Simulation summary

GeCSi10 (space group P1) by HSE03 → calculated largest spacing between adjacent energy levels near the Fermi level 0.428 eV, calculated E_LUMO − E_HOMO 0.428 eV
FeNiSi4 (space group R-3m) by PET-OMat-S (machine-learned potential) → Voigt–Reuss–Hill shear modulus 43.59 GPa, E_VRH 118.8 GPa, stiffness matrix element C11 209.8 GPa, stiffness matrix element C12 114.2 GPa, stiffness matrix element C13 109.2 GPa, stiffness matrix element C33 214.9 GPa
Ti2Cu (100) (space group I4/mmm), 5.8 Å thin film by r²SCAN → mean nearest-neighbour distance 2.679 Å, slab thickness between the outermost nuclei 4.306 Å, shortest interatomic contact 2.644 Å
AlCu (space group P-1), neutral missing Al atom (next to 6 Al and 6 Cu), calculated in a cell of 30 atoms by PBE → density of states within about 0.4 eV of the Fermi energy 0.239 states/eV per atom
Al2AsP (space group P-4m2) by GFN1-xTB (tight binding) → enthalpy of mixing ΔH_mix from the F-43m end members AlP and AlAs -28.21 meV atom⁻¹
In2Ga3As4Sb (11-20) (space group R3m), 8.4 Å thin film by PET-OMAD-S (machine-learned potential) → surface energy σ 0.51 J/m²
NaBiF6 (space group Fm-3m), neutral Bi vacancy, 32-atom cell, from the pure elements by r²SCAN (remark: doubtful) → E_f 17.84 eV
Cd8SSeTe6 (space group Pmm2), neutral missing Te atom (site 3 of 3), calculated in a cell of 32 atoms by HSE06@PBE → calculated largest spacing between adjacent energy levels near the Fermi level 1.431 eV, calculated E_LUMO − E_HOMO 1.431 eV
niobium monoxide (110) (space group Pm-3m), 16.8 Å thin film by r²SCAN → density of states within about 0.2 eV of the Fermi energy 0.449 states/eV per atom
SnSi2Ge3 (space group I-4m2) by PET-OMat-S (machine-learned potential) (remark: without LO-TO splitting) → maximum zone-center phonon frequency (no LO-TO splitting) 370 1/cm
Fe7Co (space group Im-3m), Ni atom occupying a Co lattice site, substitution level 1/4 by MACE-MPA-0 (machine-learned potential) → ΔE_sub 0.23 eV
Ca2AsCl (space group P3m1) by PBEsol → lattice parameter a 4.313 Å, lattice parameter c 7.229 Å
Ba2HfZrO6 (space group P4/mmm), N substituting for O (next to 2 Zr), 1 in 18 by PBEsol → calculated largest spacing between adjacent energy levels near the Fermi level 1.951 eV, calculated E_LUMO − E_HOMO 0.257 eV
SnSi5Ge6 (space group Pm), neutral O interstitial, 24-atom cell, from the pure elements by SevenNet-l3i5 (machine-learned potential) (remark: doubtful) → E_f -1.79 eV
CdZn3SeSTe2 (space group Cm) by PBE+D3(BJ) → cell volume per atom 26.2 Å3/atom
nickel(II) oxide (space group P42/mmc) by HSE06 → calculated bandgap 2.30 eV; vs experiment: NiO (Fm-3m): optical gap 3.8 eV (at an unstated temperature, by optical reflectance)
YIn2GaN4 (space group Cm), (010) surface, 3.6 Å film by r2SCAN+D3(BJ) → surface energy σ 1.30 J/m²
B2 TiRu (space group Pm-3m), neutral O in an interstitial position, ruthenium-rich, 32 atoms/cell by MACE-MPA-0 (machine-learned potential) → E_f -1.16 eV
Pt2Se3Te (space group P-3m1), neutral native Se interstitial, calculated in a cell of 36 atoms by PBE+D3(BJ) → maximum atomic displacement in the host lattice 0.689 Å
LiMgFe4O8 (space group F-43m) by HSE06 (remark: not the ground state; doubtful: the run may have ended in a false, metastable or unconverged electronic or spin state) → largest on-site spin moment 1.233 Bohr magnetons
LaYAl2O6 (space group R32), neutral Al-on-La antisite, supercell size: 40 atoms, reference: pure elements by r²SCAN (remark: doubtful: it includes the strain energy of another functional's geometry) → E_f 5.01 eV
Hf2S (space group P63/mmc), (10-10) surface, 5.8 Å film by PBEsol → mean nearest-neighbour distance 2.516 Å, slab thickness between the outermost nuclei 4.431 Å, shortest interatomic contact 2.486 Å
Li2TaNbO6 (space group R3), neutral F in an interstitial position, supercell size: 40 atoms, reference: pure elements by SevenNet-0 (machine-learned potential) → E_f 0.28 eV
GST124 (space group R-3m) by SCAN → density of states within about 0.4 eV of the Fermi energy 0.428 states/eV per atom
Ge2ScBiSb2Te8 (space group R3m) by rev-vdW-DF2 → cell volume per atom 31.3 Å3/atom
rock-salt manganese monoxide (001) (space group Fm-3m), 17.4 Å thin film by vdW-DF-C09 (remark: not the ground state) → WF 2.96 eV
WRuP2 (space group Pmn21) by PBEsol → density of states within about 0.4 eV of the Fermi energy 0.613 states/eV per atom
InGaO3 (space group R32) by PBEsol → calculated largest spacing between adjacent energy levels near the Fermi level 1.323 eV, calculated E_LUMO − E_HOMO 1.323 eV; vs experiment: InGaO3 (β-Ga2O3 type, C2/m): band gap 3.3 eV (approximate)
Sn3SiO8 (space group Cmmm), neutral missing Sn atom (site 2 of 2), calculated in a cell of 24 atoms by PBE → total spin magnetic moment of the cell 4 Bohr magnetons, largest on-site spin moment 0.465 Bohr magnetons
InGaAlAs3 (11-20) (space group P3m1), 8.3 Å thin film by PBE+D3(BJ) → ionisation energy 5.09 eV
Mg6S3SeTe2 (space group Pmm2) by PBEsol+D3(BJ) → calculated largest spacing between adjacent energy levels near the Fermi level 1.910 eV, calculated E_LUMO − E_HOMO 1.910 eV
hexagonal rhenium diboride, neutral H in an interstitial position, calculated in a cell of 24 atoms by PBEsol → maximum atomic displacement in the host lattice 0.034 Å